With vdW-DF, we obtain for SiGe4C3 in I-42m (+4.5% biaxial strain in the (100) plane) a V/N of 16.3 Å3/atom.
With rev-vdW-DF2, we obtain for As4Te5 in P21/m (at 0.5 gigapascals) a V/N of 31.2 Å3/atom.
With HSE06 hybrid DFT, we obtain for KTlInF7 in Imma (Imm2 atomic arrangement with 0% mixed pairs) a V/N of 16.0 Å3/atom.
With DFT (PBEsol), we obtain for Ni3Sn2Sb in Cmcm a V/N of 16.7 Å3/atom.
Calculations on orthorhombic perovskite lanthanum indium oxide (ε_biax = +2.4% in the (001) plane) with r2SCAN meta-GGA yield a V/N of 14.4 Å3/atom. In the lab, unstrained LaInO3 (Pnma) shows a volume of 13.97 Å³/atom (295 K, diffraction).
Calculations on Ba2LaTaO6 in P21/c (-1.2% biaxial strain in the (010) plane) with HSE06 hybrid DFT yield a V/N of 15.9 Å3/atom.
With vdW-DF2, we obtain for C8H7BrO2Ru in P-1 (at 6 GPa) a V/N of 9.9 Å3/atom. Experiment gives C8H7BrO2Ru (P-1) at ambient pressure a volume of 12.71 Å³/atom (298 K, diffraction).
Calculations on Ga5As2Bi3 in I-4m2 with r2SCAN meta-GGA yield a V/N of 28.1 Å3/atom.
With PET-MAD-S 1.6 (machine-learned potential), we obtain for Ba2Sr2Zn in I4/mmm (under uniaxial strain of +1.5% in the [100] direction) a V/N of 48.6 Å3/atom.
Calculations on ZrPdAuPb in F-43m with HSEsol yield a V/N of 19.1 Å3/atom.
Calculations on AgMnS2 in P63/mmc with r2SCAN meta-GGA (remark: doubtful: it relaxed to a cell whose proportions differ from the given one's by over 8%) yield a V/N of 20.2 Å3/atom.
With DFT (PBEsol), we obtain for Cu2CdGeS2Te2 in Ama2 (ε_biax = +2.4% in the (100) plane) a V/N of 24.1 Å3/atom.
Calculations on Ca2Al3Ga5 in Amm2 with r2SCAN meta-GGA yield a V/N of 20.4 Å3/atom.
With DFT (PBEsol), we obtain for WRu4Ag3 in I4/mmm a V/N of 14.8 Å3/atom.
With LAK, we obtain for Rh3IrAl4 in P4/mmm (ε_biax = +2% in the (110) plane) a V/N of 13.9 Å3/atom.
With HSEsol, we obtain for C40 titanium disilicide a V/N of 13.6 Å3/atom. In the lab, TiSi2 (Fddd) shows a volume of 14.14 Å³/atom (diffraction).